DFT results

- KAg$_2$Au$_3$ (Cmmm): LDA heat of formation -0.14 eV per atom
- Nb4O9(O2) (P1): r2SCAN density 5.18 g/cm^3, energy above the convex hull of competing phases 117 meV atom⁻¹, E$_{coh}$ 6.38 eV per atom
- Sr6YAl(BO3)6 (R-3): DD-r2SCANH with spin-orbit coupling lowest direct band-to-band transition energy minus band gap in DD-r2SCANH 0.02 eV
- Ca$_2$Al$_6$O$_{11}$ (P4$_2$/mnm): r2SCAN bulk elastic modulus 204 GPa
- CuZr2O5 (P-1): r2SCAN+U+rVV10 max. atomic moment 0.63 μB, magnetic polarization J 0.00 T, FM stabilisation energy against the most favourable competing order -98 meV per magnetic atom
- AgTeO3 (P21/m): DD-RSH-CAM with spin-orbit coupling calculated E$_{gap}$ 3.66 eV
- trigonal CsZn2ScS4 (P-3m1): r2SCAN+rVV10 volume per atom 22.5 Å³/atom
- CdIn2Zr2S8 (Imm2): HSE06 calculated E$_g$^dir 2.11 eV
- Pt$_4$Zn$_5$ (I4/mmm): r2SCAN magnetic moment per atom 0.00 μB/atom
- BaPdPtTlIn (P4/nmm), (112) surface: RPBE DFT (RPBE) adsorption energy for O* 0.41 eV, adsorption energy of CO calculated with the RPBE functional -1.08 eV, DFT-RPBE adsorption energy of atomic oxygen minus that of CO 1.49 eV
- Ta$_5$Au$_4$C$_3$ (R-3m): r2SCAN bulk elastic modulus 205 GPa
- RbTaSe$_2$ (P6$_3$/mmc): r2SCAN+rVV10 density 7.52 g/cm^3, energy above the convex hull of competing phases 118 meV atom⁻¹, E$_{coh}$ 4.67 eV per atom
- La$_7$Sc$_8$ThO$_{24}$ (Pm): HSE06 volume per atom 13.3 Å³/atom
- K$_2$FeGeSi$_2$O$_9$ (P2$_1$/m): r2SCAN+U heat of formation -2.30 eV per atom
- Zr$_3$Si$_{21}$N$_{32}$ (P-6): r2SCAN density 3.59 g/cm^3, energy above the convex hull of competing phases 71 meV atom⁻¹, E$_{coh}$ 6.07 eV per atom
- In$_5$Zr$_8$N$_{11}$ (P-3m1): r2SCAN heat of formation -1.35 eV per atom
- Ca$_3$PdAu$_2$Sn$_3$ (P-62m): r2SCAN+rVV10 volume per atom 22.8 Å³/atom
- Ti$_{12}$Co$_{14}$Al$_{33}$ (R3m), H interstitial defect: r2SCAN single-atom hydrogen binding energy in the host 0.32 eV, partial atomic volume of a single added H atom 0.8 Å3, net cell magnetic moment change ΔM for one added H atom 0.44 μB
- Ca3TeO6 (P-31c): r2SCAN shear modulus G 48 GPa, E-modulus 124 GPa
- ordered Hg$_{0.125}$Cd$_{0.875}$Te (F-43m): a search for surface states (r2SCAN+rVV10) calculated extent of unoccupied surface states into the band gap 0.00 eV, calculated extent of occupied surface states into the band gap 0.00 eV, calculated energy range of the band gap covered by surface states 0.00 eV
- Sm$_2$Pt$_3$Ge$_5$ (101) surface (Ibam): r2SCAN electron work function 4.20 eV
- wurtzite-derived Zn2SbN3 (Cmc21): HSE06 calculated E$_{gap}$ 1.53 eV; vs experimental value: Zn2SbN3 (alloy, P63mc): band gap = 1.55 eV (film, 4.25 K, near-band-edge photoluminescence)
- BiSb$_3$O$_4$(AsO$_4$)$_4$ (P1): r2SCAN+D4 bulk elastic modulus 60 GPa
- Cs$_2$CuVSe$_4$ (Fddd): r2SCAN+rVV10 volume per atom 31.5 Å³/atom